DFT results

perovskite F3KZn, uniaxial [001] strain of -2.25%; HSE06@PBE; calculated E_gap: 6.28 eV
AsF6Li [R-3, rhombohedral]; PBE0@PBE; calculated lowest direct band-gap energy E_dir: 9.046 eV
GeO8Si2Sn [Pm, monoclinic], biaxially strained by -1% in the (010) plane; DFT-PBE; maximum first-shell bond length around oxygen: 2.085 Å; ε⊥ (normal to the (010) plane): 0.650 %
La2O9V2 [C2/m, monoclinic], pressure: 7.5 GPa; DFT-PBE; volume per atom: 12.9 Å³/atom
B2Mn [P6/mmm, hexagonal], (11-20) biaxial strain, ε∥ = -3.6%, ε⊥ = 0; DFT (r2SCAN) (remark: not the ground state); mean density of states in a window of roughly ±0.2 eV centred on EF: 0.416 states/eV per atom; Fermi-surface average of vF: 4.035 10⁵ m/s; spin polarization near EF: 8.86 %; largest on-site spin moment: 2.161 Bohr magnetons; strain-induced change in total energy: 21.60 meV/atom; average in-plane stress (σxx + σyy)/2 (tensile > 0): -12.05 GPa; vs expt.: unstrained B2Mn (P6/mmm): ordered moment = 2.6 μB (for Mn, by neutron diffraction)
chalcopyrite BeN2Si, uniaxial [001] strain of -1.2%; DFT-PBE; low-frequency dielectric constant: 8.6
HfMoN5Ti3 [R3m, rhombohedral]; DFT (r2SCAN) (remark: doubtful: it includes the strain energy of another functional's geometry); heat of formation: -1.61 eV/atom
cubic SrTiO3 [Pm-3m], -3% uniaxial strain along [001], other dimensions held; DFT-PBEsol; frequency of the lowest Γ-point optical mode (negative values denote imaginary frequencies): -109.7 cm-1; ε∞ (isotropic average): 6.327; vs expt.: unstrained SrTiO3 (Pm-3m): electronic permittivity = 5.8 (powder, infrared reflectivity fit)
GeO8SiZr2 [I-4, tetragonal], uniaxial [100] strain of -1.6%; PET-OMat-S (machine-learned potential); volume per atom: 10.4 Å³/atom
Sn3PtS8 [P-3m1]; DFT (LDA); heat of formation: -0.57 eV/atom
Li2AgBi [Fm-3m]; DFT-PBEsol; volume per atom: 18.1 Å³/atom; vs expt.: Li2AgBi (F-43m): volume = 19.10 Å³/atom (diffraction)
HfSe2SnTe2 [P3m1, trigonal]; SCAN; calculated E_gap: 0.00 eV